| Crystal | Symmetry | Case | Functional | Remark | Result | lab value |
|---|---|---|---|---|---|---|
| dipotassium tungstate | C2/m | - | DFT-PBE | - | formation energy -2.22 eV per atom | formation enthalpy -1510.3 kJ/mol, or -2.2362 eV/atom |
| B2 YMg | Pm-3m | - | revPBE+D3 | - | volume 26.0 Å³ per atom | volume 27.37 Å³/atom (diffraction) |
| cesium manganese tribromide | P63/mmc | - | optB88-vdW | - | spin moment of Mn 4.35 μB | ordered moment 3.3 μB (for Mn, extrapolated to 0 K, by neutron scattering) |
| NaBa2Cu3S5 | C2/m | - | MS2 | - | lattice constant a 16.437 Å; lattice constant b 5.499 Å; lattice constant c 10.357 Å; cell angle β 98.33 degrees | - |
| Na3Li(SO4)2·6H2O | R3c | - | r2SCAN+rVV10 | - | calculated least direct gap 5.94 eV | - |
| antimony selenoiodide | Pnma | - | DFT-PBE | - | highest phonon at Γ with LO-TO splitting 213 cm⁻¹ | - |
| AlB2-type yttrium diboride | P6/mmm | - | BEEF-vdW, with its ensemble's spread | - | formation energy -0.59 eV per atom | - |
| sodium trihydrogen selenite | P21/c | on the r2SCAN structure | evGW0 | - | calculated least direct gap 7.85 eV | optical gap 4.9 eV (single crystal, 298 K, approximate value, optical absorption edge) |
| thallium selenoiodide | P4/mnc | on the r2SCAN+rVV10 structure | LC-ωPBE | - | calculated band gap 5.77 eV | band gap 1.86 eV |
| CoSb3 | Im-3 | - | PBE+U | without LO-TO splitting | highest zone-center phonon 261 cm⁻¹ | highest zone-centre phonon 275 cm⁻¹ (skutterudite, infrared-active Fu mode, far-infrared reflection) |
| gadolinium calcium oxyborate | Cm | - | vdW-DF2 | - | volume 13.2 Å³ per atom | volume 12.49 Å³/atom (diffraction) |
| scheelite-type strontium tungstate | - | - | PBE0 | - | calculated least direct gap 6.95 eV | - |